DFT results

PBEsol run on AuRhLa2 in Amm2, orthorhombic finished: volume = 24.6 Å³ per atom
LDA run on Bi4Se2S in R-3m, at 1.5 GPa finished: volume = 27.3 Å³ per atom
r2SCAN run on HgN2 in C2/m finished: volume = 25.0 Å³ per atom
PBEsol run on La2GaTe in Cmcm finished: volume = 30.1 Å³ per atom
PBEsol run on ordered In1.5Al2.5P3Bi in R3m, rhombohedral finished: volume = 24.7 Å³ per atom
r2SCAN run on CuLiS in P63/mmc, hexagonal finished: volume = 14.6 Å³ per atom
r2SCAN run on BaTiN2 in I-42d, at 20 GPa finished: volume = 14.6 Å³ per atom
HSE06 run on Ga4AlN3Sb2 in R3m finished: volume = 16.6 Å³ per atom
r2SCAN run on AlB3P2As2 in P3m1, trigonal, +1% biaxial strain in the (0001) plane finished: volume = 14.9 Å³ per atom
PBEsol run on IrSbP in P21/c, monoclinic finished: volume = 18.4 Å³ per atom
PET-OMAD-S (machine-learned potential) run on Fe in Fm-3m, at 7.5 GPa finished: volume = 9.6 Å³ per atom [lab value: Fe (Fm-3m) at ambient pressure: volume = 11.58 Å³/atom (diffraction)]
rev-vdW-DF2 run on AgMg3Ba2 in R-3m, rhombohedral finished: volume = 31.8 Å³ per atom
r2SCAN+SOC run on Mg4BaGe2Si in P4/mmm, tetragonal finished: volume = 23.3 Å³ per atom
PET-OMAD-S (machine-learned potential) run on Ag2HgGeSe4 in I-42m finished: volume = 25.8 Å³ per atom
LDA run on In3BP3As in R3m, rhombohedral finished: volume = 22.1 Å³ per atom
PBEsol run on ordered SrMnSn0.75Ge0.25 in I4mm, tetragonal (remark: not the ground state) finished: volume = 25.5 Å³ per atom
PET-OMat-S (machine-learned potential) run on Zn5Be2S5Te2 in R3m, rhombohedral finished: volume = 21.0 Å³ per atom
HISS run on AuCaP in Amm2, orthorhombic finished: volume = 21.0 Å³ per atom [lab value: AuCaP (P63/mmc): volume = 20.47 Å³/atom (diffraction)]
r2SCAN+SOC run on Sn2MgBaTe4 in P2/m, monoclinic finished: volume = 34.2 Å³ per atom
PET-MAD-S 1.6 (machine-learned potential) run on MoTiSi in Ima2, orthorhombic finished: volume = 14.7 Å³ per atom
r2SCAN run on RhTiZr2 in P4/mmm, tetragonal finished: volume = 18.8 Å³ per atom
PBEsol run on PbSn3 in Pm-3m, cubic finished: volume = 27.4 Å³ per atom
r2SCAN run on Al5Pt4Rh in P4/mmm, tetragonal finished: volume = 14.2 Å³ per atom
PBEsol run on Sn2Au2Ba in P21/m, monoclinic finished: volume = 25.5 Å³ per atom [lab value: Sn2Au2Ba (P4/nmm): volume = 25.76 Å³/atom (273 K, diffraction)]
r2SCAN run on ordered SrAg4Zn0.5Hg0.5 in P-6m2, hexagonal finished: volume = 21.7 Å³ per atom
r2SCAN run on LaAgMo2O8 (silver lanthanum double molybdate) in I-4, tetragonal, at 10 GPa finished: volume = 12.6 Å³ per atom
PBEsol run on CoAuK2O4 in Pm, monoclinic finished: volume = 18.4 Å³ per atom
MACE-MPA-0 (machine-learned potential) run on La2Hf2O7 (LHO) in C2/m, monoclinic finished: volume = 18.4 Å³ per atom
LDA run on MgGeP2 (magnesium germanium diphosphide) in I-42d, tetragonal, +1% biaxial strain in the (100) plane finished: volume = 21.7 Å³ per atom
HSE06 run on SrMgS2 in P4/mmm finished: volume = 23.1 Å³ per atom
HSE06 run on Ta2ZnAl in Amm2 finished: volume = 16.3 Å³ per atom
EAM (force field) run on AlNi6Zr in P4/mmm, tetragonal finished: volume = 12.5 Å³ per atom